Simulation summary

Compound, Symmetry, Case, Theory, Remark, Result, lab value
chalcopyrite AlCuS₂, -, -1% biaxial strain in the (110) plane, PBEsol, -, median optical transition energy 5.937 eV; E_strain 1.870 meV atom⁻¹; direction-averaged in-plane stress σ_ip (positive for tension) -1.584 GPa, -
C₂H₄S₂, "Pna2₁, orthorhombic", at 4.5 GPa, r²SCAN+D3(BJ), -, average volume per atom 11 Å³ per atom, -
Hg₂LiMg₃, "P4/mmm, tetragonal", -, PBEsol, -, formation energy per atom -0.3 eV/atom, -
In₂Te₃, "Imm2, orthorhombic", -, vdW-DF-C09, -, structural energy difference relative to the F4̄3m form -30.37 meV atom⁻¹, -
Sr2FeNbO6, C2/m, +1.2% uniaxial strain along [010], PBEsol, not the ground state, DOS near E_F (about ±0.2 eV) 0.163 states/eV per atom; DOS spin polarization near E_F 10.83 %; maximum local spin moment 3.831 μB; E_strain 1.065 meV atom⁻¹; uniaxial stress (tension positive) 2.396 GPa, -
Ga₄NP₂Sb, "P3m1, trigonal", -, RPA@r²SCAN, -, formation energy per atom -0.2 eV/atom, -
InKSe₂, "R3̄m, rhombohedral", -, PBEsol, -, "theoretical direct gap E_g,dir 1.326 eV", "InKSe2 (C2/c): band gap = 2.71 eV (film, UV/visible spectroscopy)"
Rh4Zn3Sn, I4/mmm, -, r2SCAN, -, formation energy per atom -0.5 eV/atom, -
Sb2SeS2, -, "sheet, +1.5% biaxial strain in its plane", r2SCAN, -, "theoretical direct gap E_g,dir 1.328 eV", -
Y₂H₂BrI₃, "P3̄m1, trigonal", P-3m1 order with 20% unlike pairs, GLLB-SC, -, average electron effective mass 0.88 m_e, -
Fe₄TiMg, "F4̄3m, cubic", -, SCAN+rVV10, doubtful: it includes the strain energy of another functional's geometry, formation energy per atom -0.1 eV/atom, -
Rh₇Ti, "Fm3̄m, cubic", +1% biaxial strain in the (110) plane, r²SCAN+SOC, -, E_strain 4.738 meV atom⁻¹; direction-averaged in-plane stress σ_ip (positive for tension) 5.410 GPa, -
Bi₂SrO₆, "P3̄1m, trigonal", -, MS1, -, median optical transition energy 7.139 eV, -
Sc5IrIn4, P4/mmm, +0.5% biaxial strain in the (001) plane, r2SCAN, -, cell length a 3.228 angstrom; lattice parameter c 20.46 angstrom; volumetric mass density 6.824 g/cm³; average nearest-neighbor distance ⟨d_NN⟩ 3.020 angstrom; shortest In nearest-neighbour distance 3.112 angstrom; maximum first-shell bond length around indium 3.228 angstrom, -
In₈NAs₄Sb₃, "R3m, rhombohedral", -, PET-OMat-S (machine-learned potential), -, average volume per atom 30 Å³ per atom, -
Si₃GeSn₂, "P3m1, trigonal", -3% biaxial strain in the (0001) plane, mBEEF, -, DOS near E_F (about ±0.4 eV) 0.173 states/eV per atom, -
SiH₈, "I4̄m2, tetragonal", at 2 GPa, vdW-DF-C09, -, lowest optical-branch frequency at the BZ center (negative for an imaginary mode) -33.55 cm⁻¹, -
AlNi₃Mn₂S₈, "R3̄m, rhombohedral", -, r2SCAN, -, volumetric mass density 3.972 g/cm³; average nearest-neighbor distance ⟨d_NN⟩ 2.337 angstrom; cell length a 6.967 angstrom; lattice parameter c 16.99 angstrom; mean distance d_avg of the 6 nearest atoms from the Ni site 2.335 angstrom, -
CaOF, "C2/m, monoclinic", -, HSE06, -, average volume per atom 13 Å³ per atom, -
Ti2TaCu6, P6/mmm, -, EAM (force field), -, lowest optical-branch frequency at the BZ center (negative for an imaginary mode) -46.88 cm⁻¹, -
Al₂BeSiN₄, "I4̄2m, tetragonal", -, HSE06, -, single-crystal elastic constant C33 361.6 GPa; single-crystal elastic constant C44 210.6 GPa; Hill-averaged Poisson ratio 0.227; longitudinal sound speed in the polycrystalline material 11.36 km/s; aggregate shear-wave velocity V_S 6.753 km/s; Θ_D (elastic) 1057 K, -
Sn₃Pt₂, "R3̄c, rhombohedral", -, MS-PBEl, doubtful, DOS near E_F (about ±0.2 eV) 0.335 states/eV per atom, -
Pb₆S₅Se, "C2/m, monoclinic", +1.6% uniaxial strain along [100], HSE06, -, average volume per atom 27 Å³ per atom, -
C₁₀H₆Br₂N₂O₄, "P1̄, triclinic", -, HSE06+D3, -, maximum first-shell bond length around oxygen 1.225 angstrom, -